r2SCANh run on LiLu2FeO6 (R-3), spins up-up-down finished: net spin moment = 0.10 Bohr magnetons per atom
LAK run on TaRuPd4 (No. 216) finished: net spin moment = 0.26 Bohr magnetons per atom
rVV10 run on HfVS4 (No. 164) finished: net spin moment = 0.17 Bohr magnetons per atom
HISS run on MnRu2As (No. 123), ↑↑ spin arrangement finished: net spin moment = 1.06 Bohr magnetons per atom
WC run on HfCrAu6 (P4/mmm) (remark: not the ground state) finished: net spin moment = 0.59 Bohr magnetons per atom
PBEsol+SOC run on VAsSiO (No. 51), at the lattice parameters of CrAsSiO finished: net spin moment = 0.32 Bohr magnetons per atom
DFT-PBEsol run on CrGaB2O6 (No. 148), 120° spin-spiral state finished: net spin moment = 0.00 Bohr magnetons per atom
PBEsol+SOC run on RuNi2Ga (P4/mmm), on the lattice of FeNi2Ga (remark: doubtful) finished: net spin moment = 0.12 Bohr magnetons per atom
DFT (r2SCAN) run on NbMnAl (No. 194), AFM stacking of FM (0001) layers finished: net spin moment = 0.00 Bohr magnetons per atom
WC run on CrCu4 (No. 87) finished: net spin moment = 0.65 Bohr magnetons per atom
v2-sregTM run on Fe2Pd2Ni3 (No. 12) finished: net spin moment = 1.20 Bohr magnetons per atom
PBEsol+SOC run on CoPt2Cu3 (Pmmm) finished: net spin moment = 0.39 Bohr magnetons per atom
DFT (r2SCAN) run on CoAu4Cu5 (No. 156) finished: net spin moment = 0.20 Bohr magnetons per atom
PBEsol+SOC run on H4FeNBr3 (No. 173) finished: net spin moment = 0.44 Bohr magnetons per atom
PBEsol+SOC run on CrS (No. 194), +2.4% biaxial strain in (0001), no Poisson relaxation finished: net spin moment = 0.00 Bohr magnetons per atom
DFT (r2SCAN) run on Mn2MoN (No. 187) finished: net spin moment = 1.03 Bohr magnetons per atom
hybrid DFT (HSE06) run on MnN2Se2 (P-3m1), -1.5% biaxial strain in the (0001) plane finished: net spin moment = 0.60 Bohr magnetons per atom
MS-PBEl run on ReNiSn (No. 216), at the lattice parameters of MnNiSn finished: net spin moment = 0.81 Bohr magnetons per atom
TASK run on Mn4FeAl2O (No. 164) finished: net spin moment = 2.07 Bohr magnetons per atom
DFT (LDA) run on WCo3 (No. 187) finished: net spin moment = 0.79 Bohr magnetons per atom
DFT (LDA) run on Heusler NbCo2Al (No. 225), -1.5% [001] uniaxial strain, lateral dimensions fixed finished: net spin moment = 0.42 Bohr magnetons per atom; vs observed: unstrained NbCo2Al (Fm-3m): saturation moment per atom 0.338 μB (at 4.2 or 5 K)
AM05 run on Co2B (No. 140), spin-polarized, FM finished: net spin moment = 0.66 Bohr magnetons per atom; vs observed: Co2B (I4/mcm): net moment 0.54 μB/atom (at a low temperature, by magnetometry, on a single crystal)
PBEsol+U run on R-phase BiFeO3 finished: net spin moment = 0.00 Bohr magnetons per atom; vs observed: BiFeO3 (perovskite): saturation moment per atom 0.01 μB (in a saturating field, 5 K, weak ferromagnetism of canted antiferromagnet, epitaxial film, SQUID magnetometry)
HISS run on Pt6Co5Si (No. 65) finished: net spin moment = 1.05 Bohr magnetons per atom
PBEsol+SOC run on ordered HgMnSe0.5Te1.5 (No. 156) finished: net spin moment = 1.24 Bohr magnetons per atom
DFT-PBEsol run on Ru13Sn3 (No. 221) finished: net spin moment = 0.40 Bohr magnetons per atom
hybrid DFT (HSE06) run on TiCo (No. 221) (remark: doubtful) finished: net spin moment = 0.45 Bohr magnetons per atom
MS2 run on MgIr2CoC (P4/mmm) finished: net spin moment = 0.32 Bohr magnetons per atom
mBJ run on Ni2SiO4 (No. 227) finished: net spin moment = 0.57 Bohr magnetons per atom
r2SCAN+SOC run on Ba2OsP2 (No. 139) finished: net spin moment = 0.08 Bohr magnetons per atom
PBEsol+SOC run on Au4MnTe4 (No. 121) finished: net spin moment = 0.44 Bohr magnetons per atom
PBEsol+SOC run on BaSrLaFeO6 (No. 216) (remark: not the ground state) finished: net spin moment = 0.30 Bohr magnetons per atom